| crystal | symmetry | system | method | longitudinal sound velocity vl (polycrystalline) [km s⁻¹] | transverse elastic wave velocity in the polycrystal [km s⁻¹] | ΘD (elastic) [K] | experiment |
|---|---|---|---|---|---|---|---|
| pyrite-type ruthenium disulfide | - | - | PET-OMat-S (machine-learned potential) | 7.188 | 4.312 | 575.5 | - |
| NbCo | No. 221 | - | PET-OMat-S (machine-learned potential) | 5.273 | 2.300 | 315.0 | - |
| fcc titanium | - | - | PET-OMat-S (machine-learned potential) | 5.335 | 2.727 | 352.2 | Ti (P63/mmc): longitudinal speed of sound 6.07 km/s (polycrystal, 295 K); Ti (phase not stated): transverse speed of sound 3125 m/s (polycrystal, 293 K, isotropic, unbounded solid); Ti (α, P63/mmc): Debye temperature 420 K (calorimetric) |
| LaLu3S4 | Pm-3m | - | GGA-PBE | 4.325 | 2.212 | 266.6 | - |
| rock-salt tin selenide | - | - | DFT-LDA | 4.076 | 2.315 | 257.4 | SnSe (Pnma): transverse speed of sound 1250 m/s (ultrasonic pulse echo); SnSe (orthorhombic, Pnma): Debye temperature 210 K (80 K); SnSe (α, Pnma): longitudinal speed of sound 2717 m/s |
| face-centered cubic gold | - | - | CHGNet 0.3.0 (machine-learned potential) | 2.556 | 0.655 | 84.67 | longitudinal speed of sound 3.24 km/s (polycrystal, 295 K), transverse speed of sound 1200 m/s (293 K, hard drawn), Debye temperature 165 K (low-temperature value) |
| SrGa3 | No. 221 | - | GGA-PBEsol | 3.960 | 2.402 | 283.2 | - |
| Hf4C3N | No. 221 | - | PET-OMAD-S (machine-learned potential) | 5.966 | 3.610 | 518.8 | - |
| rubidium auride | No. 221 | in the CsAu lattice | DFT-LDA | 1.815 | 1.058 | 109.2 | - |
| RuRhAgAl | F-43m | - | SevenNet-0 (machine-learned potential) | 4.408 | 1.148 | 158.1 | - |
| Sr6SnPbO2 | No. 225 | in the Ca6SnPbO2 lattice | GGA-PBE | 5.179 | 2.987 | 347.2 | - |
| rock-salt lutetium monosulfide | - | - | PET-MAD-S 1.6 (machine-learned potential) | 4.471 | 2.465 | 304.4 | - |